Simulation summary

When MgZnF$_4$ (space group Cmmm, no. 65) is calculated with LDA (remark: without LO-TO splitting), the highest zone-center phonon frequency is 535 cm⁻¹. We ran LDA on a 2D sheet of molybdenum(IV) selenide (+1% biaxial strain in its plane) (remark: without LO-TO splitting) and found that its highest zone-center phonon frequency is 359 cm⁻¹. When BeBrCl (space group Pbam) (-3% uniaxial strain along [001]) is calculated with PBE+D3(BJ) (remark: without LO-TO splitting), the highest zone-center phonon frequency is 666 cm⁻¹. We ran PBE on silver antimony disulfide (space group R3m, no. 160) (remark: without LO-TO splitting) and found that its highest zone-center phonon frequency is 304 cm⁻¹. We ran GFN1-xTB (tight binding) on Ga$_4$P$_2$AsSb (space group Pmm2, no. 25) (remark: without LO-TO splitting) and found that its highest zone-center phonon frequency is 311 cm⁻¹. We ran rigid-ion Morse (force field) on SnGeSiO$_6$ (space group P2, no. 3) (remark: without LO-TO splitting) and found that its highest zone-center phonon frequency is 1050 cm⁻¹. We ran PBE on BaPb2Ti3O9 (space group Cmmm) (remark: without LO-TO splitting) and found that its highest zone-center phonon frequency is 706 cm⁻¹. We ran PBEsol on rock-salt PbSe (space group Fm-3m) (-1% biaxial strain in the (001) plane) (remark: without LO-TO splitting) and found that its highest zone-center phonon frequency is 76 cm⁻¹. When unstrained PbSe (NaCl type, Fm-3m) is measured, the zone-centre TO phonon is 44 cm⁻¹ (77 K). We ran optB88-vdW on hexagonal cadmium monosulfide (remark: without LO-TO splitting) and found that its highest zone-center phonon frequency is 290 cm⁻¹. As measured, CdS (F-43m) has a highest zone-centre phonon of 246 cm⁻¹ (film, 4.1 nm, 100 K, in situ resonant Raman). We ran PBE+D3 on Zn$_2$SeTe (space group P3m1, no. 156) (-1.5% biaxial strain in the (11-20) plane) (remark: without LO-TO splitting) and found that its highest zone-center phonon frequency is 223 cm⁻¹. We ran PBE on polar orthorhombic zirconium(IV) oxide (remark: without LO-TO splitting) and found that its highest zone-center phonon frequency is 698 cm⁻¹. In experiments on ZrO2 (monoclinic, P21/c), the highest zone-centre phonon is 757 cm⁻¹ (highest Raman-active mode, Raman spectroscopy). When w-boron nitride (space group P6$_3$mc, no. 186) (+3% uniaxial strain along [0001], other dimensions held) is calculated with r2SCAN (remark: without LO-TO splitting), the highest zone-center phonon frequency is 1121 cm⁻¹. As measured, unstrained BN (hexagonal layered (h-BN), P63/mmc) has a highest zone-centre phonon of 1365 cm⁻¹ (powder, Raman spectroscopy). When Sc$_2$AlN$_3$ (space group I4/mmm, no. 139) is calculated with SevenNet-0+D3(BJ) (machine-learned potential) (remark: without LO-TO splitting), the highest zone-center phonon frequency is 718 cm⁻¹. We ran SevenNet-0 (machine-learned potential) on cubic Ba₂CoMoO₆ (space group Fm3̄m, cubic) (remark: not the ground state; without LO-TO splitting) and found that its highest zone-center phonon frequency is 734 cm⁻¹. We ran PBEsol on titanium orthosilicate (space group F$\bar{4}$3m, no. 216) (on the lattice of ZrSiO4) (remark: without LO-TO splitting) and found that its highest zone-center phonon frequency is 876 cm⁻¹. When 4H-carborundum (-2.4% biaxial strain in the (0001) plane, other dimensions held) is calculated with PBE (remark: without LO-TO splitting), the highest zone-center phonon frequency is 928 cm⁻¹. Measurements on unstrained SiC (3-layer polytype, F-43m) find a highest zone-centre phonon of 795 cm⁻¹ (Raman). We ran MACE-MPA-0 (machine-learned potential) on chalcopyrite lithium selenoindate (space group I$\bar{4}$2d, no. 122) (remark: without LO-TO splitting) and found that its highest zone-center phonon frequency is 333 cm⁻¹. We ran SevenNet-l3i5 (machine-learned potential) on Cu2HgHfS4 (space group I-42m) (remark: without LO-TO splitting) and found that its highest zone-center phonon frequency is 365 cm⁻¹. When CdMg4S3Se2 (space group R3m) is calculated with PBEsol (remark: without LO-TO splitting), the highest zone-center phonon frequency is 381 cm⁻¹. We ran MACE-MPA-0+D3(BJ) (machine-learned potential) on SnSi$_4$C$_5$ (space group P3m1, no. 156) (+1% biaxial strain in the (11-20) plane) (remark: without LO-TO splitting) and found that its highest zone-center phonon frequency is 825 cm⁻¹. We ran optB88-vdW on Cd2AsBr (space group P3m1) (remark: without LO-TO splitting) and found that its highest zone-center phonon frequency is 197 cm⁻¹. When Ag (space group R-3m) is calculated with PBEsol (remark: without LO-TO splitting), the highest zone-center phonon frequency is 152 cm⁻¹. We ran r2SCAN on SnFCl (space group P4/nmm, no. 129) (remark: without LO-TO splitting) and found that its highest zone-center phonon frequency is 290 cm⁻¹. We ran r2SCAN+D3(BJ) on WMoS$_4$ (space group P$\bar{6}$m2, no. 187) (+1.5% uniaxial strain along [0001]) (remark: without LO-TO splitting) and found that its highest zone-center phonon frequency is 473 cm⁻¹. We ran PBE+D3(BJ) on HgZnSbI (space group P3m1, no. 156) (on the lattice of HgZnAsI) (remark: without LO-TO splitting) and found that its highest zone-center phonon frequency is 266 cm⁻¹. When CsCl-type LiHg is calculated with r2SCAN (remark: without LO-TO splitting), the highest zone-center phonon frequency is 261 cm⁻¹. When TaWCO (space group P3m1, no. 156) is calculated with PET-OMAD-S (machine-learned potential) (remark: without LO-TO splitting), the highest zone-center phonon frequency is 755 cm⁻¹. We ran r2SCAN on hexagonal CsBa₂AsBr₂ (space group P6̄m2, hexagonal) (remark: without LO-TO splitting) and found that its highest zone-center phonon frequency is 159 cm⁻¹. We ran PBEsol on MoSi2-type Au2Al (space group I4/mmm) (at 16 GPa) (remark: without LO-TO splitting) and found that its highest zone-center phonon frequency is 256 cm⁻¹. We ran PET-MAD-S 1.6 (machine-learned potential) on CaF2-type cobalt disilicide (+1.6% biaxial strain in the (001) plane) (remark: without LO-TO splitting) and found that its highest zone-center phonon frequency is 334 cm⁻¹. We ran PBE on LiCuPbN$_2$ (space group P$\bar{4}$m2, no. 115) (remark: without LO-TO splitting) and found that its highest zone-center phonon frequency is 455 cm⁻¹. We ran PBE on InBN2 (space group P-4m2) (+1% uniaxial strain along [110]) (remark: without LO-TO splitting) and found that its highest zone-center phonon frequency is 861 cm⁻¹.